{"formula": "MgSc₃In₂", "sg": "P4/mmm, #123", "xc": "MACE-MPA-0 (machine-learned potential)", "remark": "without LO-TO splitting", "maximum zone-center phonon frequency (no LO-TO splitting) [1/cm]": 258}
{"formula": "NbMo₅", "sg": "C2/m, #12", "xc": "PET-OMAD-S (machine-learned potential)", "remark": "without LO-TO splitting", "maximum zone-center phonon frequency (no LO-TO splitting) [1/cm]": 259}
{"formula": "ordered In₀.₈Al₀.₂P₀.₂Sb₀.₈", "sg": "Imm2, #44", "xc": "MACE-MPA-0 (machine-learned potential)", "remark": "without LO-TO splitting", "maximum zone-center phonon frequency (no LO-TO splitting) [1/cm]": 321}
{"formula": "SrSc₂In₃", "sg": "P4/mmm, #123", "xc": "MACE-MPA-0 (machine-learned potential)", "remark": "without LO-TO splitting", "maximum zone-center phonon frequency (no LO-TO splitting) [1/cm]": 168}
{"formula": "Mn₃Fe₂Co", "sg": "Cmm2, #35", "xc": "r2SCAN", "remark": "doubtful: it relaxed to a cell whose proportions differ from the given one's by over 8%; without LO-TO splitting", "maximum zone-center phonon frequency (no LO-TO splitting) [1/cm]": 269}
{"formula": "YNiCu", "sg": "Pmma, #51", "xc": "PBEsol", "remark": "without LO-TO splitting", "maximum zone-center phonon frequency (no LO-TO splitting) [1/cm]": 265}
{"formula": "Sc₂Mn₂Ga₂C", "sg": "C2/m, #12", "xc": "PBEsol", "remark": "without LO-TO splitting", "maximum zone-center phonon frequency (no LO-TO splitting) [1/cm]": 805}
{"formula": "ordered Ga₀.₆Al₀.₄P₀.₄Sb₀.₆", "sg": "R3m, #160", "xc": "PET-OMat-S (machine-learned potential)", "remark": "without LO-TO splitting", "maximum zone-center phonon frequency (no LO-TO splitting) [1/cm]": 408}
{"formula": "ordered In₀.₈Al₀.₂P₀.₄As₀.₆", "sg": "Cm, #8", "xc": "PET-OMAD-S (machine-learned potential)", "remark": "without LO-TO splitting", "maximum zone-center phonon frequency (no LO-TO splitting) [1/cm]": 401}
{"formula": "FeCo₅Ni₁₂", "sg": "Cmmm, #65", "xc": "PET-OMat-S (machine-learned potential)", "remark": "without LO-TO splitting", "maximum zone-center phonon frequency (no LO-TO splitting) [1/cm]": 279}
{"formula": "HfTi2MoN4", "sg": "P-3m1", "xc": "PBEsol", "remark": "without LO-TO splitting", "maximum zone-center phonon frequency (no LO-TO splitting) [1/cm]": 567}
{"formula": "Tl2ZrCl4Br2", "sg": "C2/m", "xc": "PET-OMat-S (machine-learned potential)", "remark": "without LO-TO splitting", "maximum zone-center phonon frequency (no LO-TO splitting) [1/cm]": 290}
{"formula": "Ni₅Sn", "sg": "Cmmm, #65", "xc": "PBEsol", "remark": "without LO-TO splitting", "maximum zone-center phonon frequency (no LO-TO splitting) [1/cm]": 271}
{"formula": "ZrPtGa2", "sg": "Pnma", "xc": "MACE-MPA-0 (machine-learned potential)", "remark": "without LO-TO splitting", "maximum zone-center phonon frequency (no LO-TO splitting) [1/cm]": 230}
{"formula": "Mg₆RhAg₂", "sg": "P-3m1, #164", "xc": "PET-MAD-S 1.6 (machine-learned potential)", "remark": "without LO-TO splitting", "maximum zone-center phonon frequency (no LO-TO splitting) [1/cm]": 308}
{"formula": "CaAg₂SnS₄", "sg": "I-42m, #121", "xc": "MACE-MPA-0+D3(BJ) (machine-learned potential)", "remark": "doubtful: it relaxed to a cell whose proportions differ from the given one's by over 8%; without LO-TO splitting", "maximum zone-center phonon frequency (no LO-TO splitting) [1/cm]": 340}
{"formula": "Fr₂Ni₃Te₄", "sg": "Fmmm, #69", "xc": "PBEsol", "remark": "without LO-TO splitting", "maximum zone-center phonon frequency (no LO-TO splitting) [1/cm]": 265}
{"formula": "cubic potassium hexabromoiridate", "xc": "PBEsol", "remark": "without LO-TO splitting", "maximum zone-center phonon frequency (no LO-TO splitting) [1/cm]": 234, "measured": "highest zone-centre phonon 233 cm⁻¹ (295 K, infrared spectroscopy)"}
{"formula": "ScFeSi", "sg": "I4/mmm, #139", "xc": "r2SCAN", "remark": "without LO-TO splitting", "maximum zone-center phonon frequency (no LO-TO splitting) [1/cm]": 407}
{"formula": "ZrPdIn₂", "sg": "P4/mmm, #123", "xc": "PBEsol", "remark": "without LO-TO splitting", "maximum zone-center phonon frequency (no LO-TO splitting) [1/cm]": 182}
{"formula": "BaZnSe₂", "sg": "P4₂/m, #84", "xc": "PET-OMat-S (machine-learned potential)", "remark": "without LO-TO splitting", "maximum zone-center phonon frequency (no LO-TO splitting) [1/cm]": 230}
{"formula": "LaY₄", "sg": "R-3m, #166", "xc": "PBEsol", "remark": "without LO-TO splitting", "maximum zone-center phonon frequency (no LO-TO splitting) [1/cm]": 134}
{"formula": "CrSeI", "sg": "Pmmn, #59", "xc": "rVV10", "remark": "without LO-TO splitting", "maximum zone-center phonon frequency (no LO-TO splitting) [1/cm]": 258}
{"formula": "Ni₇GaP₂", "sg": "I4/mmm, #139", "xc": "MACE-MPA-0 (machine-learned potential)", "remark": "without LO-TO splitting", "maximum zone-center phonon frequency (no LO-TO splitting) [1/cm]": 381}
{"formula": "Sc₄Ga₂O", "sg": "I4/mmm, #139", "xc": "PBEsol", "remark": "without LO-TO splitting", "maximum zone-center phonon frequency (no LO-TO splitting) [1/cm]": 571}
{"formula": "Ti₂MoFe", "sg": "P4/mmm, #123", "xc": "r2SCAN", "remark": "without LO-TO splitting", "maximum zone-center phonon frequency (no LO-TO splitting) [1/cm]": 329}
{"formula": "Co₂CuAl₃", "sg": "P4/mmm, #123", "xc": "MACE-MPA-0 (machine-learned potential)", "remark": "without LO-TO splitting", "maximum zone-center phonon frequency (no LO-TO splitting) [1/cm]": 350}
{"formula": "Ca₂Rh₂Sb", "sg": "C2/c, #15", "xc": "PBEsol", "remark": "without LO-TO splitting", "maximum zone-center phonon frequency (no LO-TO splitting) [1/cm]": 228}
{"formula": "Ta₂W₃", "sg": "P4/mmm, #123", "xc": "EAM (force field)", "remark": "without LO-TO splitting", "maximum zone-center phonon frequency (no LO-TO splitting) [1/cm]": 182}
{"formula": "NaGeP", "sg": "P6₃mc, #186", "xc": "PBEsol", "remark": "without LO-TO splitting", "maximum zone-center phonon frequency (no LO-TO splitting) [1/cm]": 369}
{"formula": "Ta₄W₃Mo₄", "sg": "C2/m, #12", "xc": "PET-OMAD-S (machine-learned potential)", "remark": "without LO-TO splitting", "maximum zone-center phonon frequency (no LO-TO splitting) [1/cm]": 230}
{"formula": "Sc₆SiSe₅", "sg": "C2/m, #12", "xc": "SevenNet-l3i5 (machine-learned potential)", "remark": "without LO-TO splitting", "maximum zone-center phonon frequency (no LO-TO splitting) [1/cm]": 369}